Simulation summary

When V2ZrC [Cmcm] is calculated with MACE-MPA-0 (machine-learned potential), the Hill shear modulus is 72.38 GPa, the aggregate Young's modulus Y (VRH) is 192.4 GPa, the Voigt-Reuss-Hill Poisson ratio ν_VRH is 0.329, the isotropic aggregate V_P is 6.556 km s⁻¹, the polycrystalline shear wave velocity is 3.308 km s⁻¹ and the Debye temperature from elastic constants is 471.2 K.
We ran DFT (r2SCAN) on HfAl3C2N2 [C2/m] (on the lattice of HfMo3C2N2) and found that its calculated energy band gap is 0.00 eV.
We ran DFT-LDA on LiC2S2 [C2/m] and found that its formation energy per atom is -0.09 eV atom⁻¹.
We ran PET-OMat-S (machine-learned potential) on Au5Ti3 [P4/mmm] (shear strain of +0.75% between the [001] and [100] directions) and found that its energy difference ΔE with respect to the unstrained lattice is 0.186 meV per atom and its shearing stress (τ) is 0.464 GPa.
When MnI3 [P63/mcm] (udud magnetic order) is calculated with BEEF-vdW, the magnetization M is 0.00 μB per atom.
When GaMn2Ti [P4/mmm] is calculated with WC, the atomic volume is 12.8 Å^3/atom.
We ran BEEF-vdW on SnCu2Te3 [Cmc21] and found that its N(E) within ~0.4 eV of E_F is 0.301 states/eV per atom.
When Pd5MnSi [P4/mmm] (ε_biax = +3.6% in the (001) plane) is calculated with TPSS, the magnetization M is 0.61 μB per atom.
When Ac2SiI2 [P-3m1] is calculated with LDA (VWN) (remark: doubtful: the gap is so narrow that the bands may be inverted), the directionally averaged hole effective mass (harmonic mean) is 0.359 mₑ.
We ran DFT (r2SCAN) on NbTaN2 [Pmm2] (ordered, space group Pmm2, 25% unlike pairs) and found that its lattice constant a is 2.911 Å, its unit cell dimension b is 9.033 Å, its lattice parameter c is 10.44 Å, its ρ_calc is 10.96 g/cm3 and its mean distance to the closest neighbouring atom is 2.082 Å.
When ReMoNb2Te8 [P3m1] is calculated with MS0 (remark: doubtful: it includes the strain energy of another functional's geometry), the formation energy per atom is -0.24 eV atom⁻¹.
When Ca4H6BrCl [C2/m] is calculated with AM05 (remark: doubtful), the average electron effective mass is 0.72 mₑ.
When MgSiO3 [P21/c] (ε_biax = +2% in the (100) plane) is calculated with DFT (r2SCAN), the lattice constant a is 18.10 Å, the unit cell dimension b is 8.998 Å, the lattice parameter c is 5.285 Å, the ρ_calc is 3.098 g/cm3, the mean distance to the closest neighbouring atom is 1.697 Å and the distance from silicon to the closest atom in its first coordination shell is 1.591 Å. Experiment gives unstrained MgSiO3 (phase not stated) a density of 3.192 g/cm³ (298 K).
When MgPt2Al [P4/mmm] is calculated with WC (remark: doubtful: it includes the strain energy of another functional's geometry), the formation energy per atom is -0.96 eV atom⁻¹.
We ran BEEF-vdW on Zn17Y2 [R-3m] (ε_biax = +1.2% in the (0001) plane) and found that its optical reflectance for 589 nm light is 72.08 %, its refractive index n (λ = 589 nm) is 3.314, its k at 589 nm is 5.373, its refractive index n (λ = 193 nm) is 0.298 and its k at 193 nm is 1.962.
When Y2SeO6 [I-42m] is calculated with HSE12s, the calculated energy band gap is 6.06 eV.
We ran PBEsol+SOC on HgMg2S2Te [I-4m2] (at the lattice parameters of Cd2HgS2Te) and found that its calculated energy band gap is 0.70 eV.
We ran PBE0 on RbHSe [P21/m] and found that its calculated direct band gap is 4.303 eV, its Hill shear modulus is 4.58 GPa, its aggregate Young's modulus Y (VRH) is 12.03 GPa, its Voigt-Reuss-Hill Poisson ratio ν_VRH is 0.314, its isotropic aggregate V_P is 2.356 km s⁻¹ and its polycrystalline shear wave velocity is 1.227 km s⁻¹.
We ran DFT (PBEsol) on Ga4Al2As3Bi3 [P3m1] (at the lattice parameters of Ga4Al2As3Sb3) and found that its Hill shear modulus is 26.23 GPa, its aggregate Young's modulus Y (VRH) is 69.34 GPa, its elastic stiffness coefficient c11 is 102.8 GPa, its elastic stiffness coefficient c12 is 50.36 GPa, its elastic stiffness coefficient c13 is 39.39 GPa and its elastic stiffness coefficient c33 is 119.0 GPa.
We ran DFT (PBEsol) on Sb2WO6 [C2/m] and found that its atomic volume is 13.7 Å^3/atom. In experiments on Sb2WO6 (P-1), the volume is 14.04 Å³/atom (295 K, diffraction).
When SrHOI [P63mc] is calculated with SevenNet-0 (machine-learned potential), the atomic volume is 23.5 Å^3/atom.
We ran SevenNet-0 (machine-learned potential) on Al9Mn3Y [C2/m] and found that its frequency of the lowest Γ-point optical mode (negative values denote imaginary frequencies) is -63.48 cm-1.
We ran DFT (PBEsol) on AlCu2BS4 [Aem2] and found that its median energy of optical transitions is 5.025 eV and its relative energy E_rel (reference: I-4 ordering) is 42.76 meV per atom.
We ran N12-SX on Ba2ZnAsSb [Cmc21] (on the lattice of Sr2ZnAsSb) and found that its calculated energy band gap is 0.46 eV.